C10H2F4O2S [No. 2] by OFR2 => computed Eg (direct) 3.004 eV
O4Pb3 [No. 55], +0.5% uniaxial strain along [100] by DFT-PBEsol => computed Eg (direct) 1.571 eV
Ag2SiSe3 [Cc], at 1.5 GPa by DFT-HSE06 => computed Eg (direct) 2.267 eV
orthorhombic GeSe, +1.5% uniaxial strain along [010], other dimensions held by r²SCAN+rVV10 => computed Eg (direct) 1.173 eV [experiment: unstrained GeSe (Pnma): smallest direct gap = 1.15 eV (single crystal, room-temperature absorption)]
Cd7HgS7Se [No. 160], +2% uniaxial strain along [0001] by MS-PBEl => computed Eg (direct) 0.437 eV
Ag2BaSeSiTe3 [No. 35] by DFT-HSE06 => computed Eg (direct) 1.023 eV, hole effective mass mh* harmonically averaged over directions 0.394 m₀
BiO3Sc [No. 9] by B3PW91 => computed Eg (direct) 4.313 eV
CdHgMg2Te4 [No. 156] by DFT-HSE06 => computed Eg (direct) 1.379 eV, 50th-percentile optical transition energy 5.317 eV
Al2Ga2S5Se [No. 5] by DFT-r2SCAN => computed Eg (direct) 1.773 eV
LaOSi [No. 166] by DFT-HSE06 => computed Eg (direct) 1.243 eV
Br6In2Zr [No. 162], at 3 GPa by HSEsol => computed Eg (direct) 1.560 eV
Sc2Se3 [R-3] by DFT-HSE06 => computed Eg (direct) 2.119 eV [experiment: Sc2Se3 (Fddd): band gap = 2.13 eV]